Q: What does LDA give for NiTiGe2 [Pmn2_1, No. 31] (-0.75% biaxial strain in the (001) plane)?
A: The V/N is 13.7 Å³/atom.

Q: What does rev-vdW-DF2 give for AgMgAuSn [F-43m] (at 1.5 GPa)?
A: The V/N is 19.2 Å³/atom.

Task: estimate the PBE result for PdNi3GeSi3 [Pm] (-2% uniaxial strain along [010]).
Answer: V/N 13.3 Å³/atom

Q: What does MACE-MPA-0 (machine-learned potential) give for InScO3 [P63/mmc] (+0.5% biaxial strain in the (0001) plane)?
A: The V/N is 13.3 Å³/atom.

Task: estimate the SevenNet-0 (machine-learned potential) result for Pt7NiGe2Si6 [Pm] (-1.6% uniaxial strain along [100]).
Answer: V/N 15.4 Å³/atom

Task: estimate the rev-vdW-DF2 result for FeNi [P-6m2, No. 187].
Answer: V/N 11.0 Å³/atom
Experiment gives FeNi (P4/mmm) a volume of 11.49 Å³/atom (diffraction).

Q: What does PET-MAD-S 1.6 (machine-learned potential) give for Cd2TeSe [Cm, No. 8] (-1.5% uniaxial strain along [010])?
A: The V/N is 31.8 Å³/atom.

Task: estimate the PBEsol result for Ta3WSe8 [Cmmm].
Answer: V/N 22.2 Å³/atom

Task: estimate the PBE result for 2H delafossite GaCuO2.
Answer: V/N 11.6 Å³/atom
As measured, GaCuO2 (R-3m) has a volume of 11.32 Å³/atom (diffraction).

Q: What does MACE-MPA-0 (machine-learned potential) give for Sn6SiO8 [P6_3mc, No. 186]?
A: The V/N is 19.2 Å³/atom.
In experiments on it, the volume is 18.77 Å³/atom (diffraction).

Q: What does PBEsol give for HgZnS2 [P-4m2, No. 115] (+1.5% uniaxial strain along [100])?
A: The V/N is 22.2 Å³/atom.

Task: estimate the SevenNet-0 (machine-learned potential) result for MoCaSr2O6 [Fm-3m, No. 225].
Answer: V/N 14.6 Å³/atom
Experiment gives MoCaSr2O6 (P21/c) a volume of 13.79 Å³/atom (diffraction).

Q: What does LDA give for δ-TiN?
A: The V/N is 9.1 Å³/atom.
Experiment gives it a volume of 9.49 Å³/atom (diffraction).

Q: What does r²SCAN give for Zn5HgS6 [Pm, No. 6]?
A: The V/N is 20.5 Å³/atom.

Task: estimate the PET-OMat-S (machine-learned potential) result for InCuTe2 [R-3m, No. 166].
Answer: V/N 25.2 Å³/atom
Experimentally, InCuTe2 (I-42d) has a volume of 29.33 Å³/atom (diffraction).

Task: estimate the CHGNet 0.3.0+D3(BJ) (machine-learned potential) result for TaBiTe4 [Pmn2_1, No. 31] (+0.8% biaxial strain in the (001) plane).
Answer: V/N 30.0 Å³/atom

Task: estimate the PET-OMAD-S (machine-learned potential) result for Ba4HfZr3O12 [Im-3m] (+1% biaxial strain in the (001) plane).
Answer: V/N 14.8 Å³/atom

Task: estimate the PBEsol result for K4AsF [R-3m, No. 166].
Answer: V/N 29.8 Å³/atom

Q: What does PBE+D3 give for HgTe [P6_3mc, No. 186]?
A: The V/N is 35.8 Å³/atom.
In experiments on HgTe (F-43m), the volume is 33.50 Å³/atom (diffraction).

Task: estimate the WC result for ZnTlY3P4 [P-43m, No. 215] (-0.8% biaxial strain in the (001) plane).
Answer: V/N 28.9 Å³/atom

Q: What does PBE+U give for Mg2NiV2O8 [Cmce]?
A: The V/N is 11.4 Å³/atom.

Task: estimate the PBEsol result for GaB3N2P2 [Amm2, No. 38].
Answer: V/N 10.3 Å³/atom

Task: estimate the EAM (force field) result for CuAl2-type NiZr2.
Answer: V/N 17.8 Å³/atom
Experiment gives it a volume of 18.47 Å³/atom (diffraction).

Q: What does MACE-MPA-0 (machine-learned potential) give for Ru5Nb3MoTi [Pm, No. 6] (+3% uniaxial strain along [100])?
A: The V/N is 15.6 Å³/atom.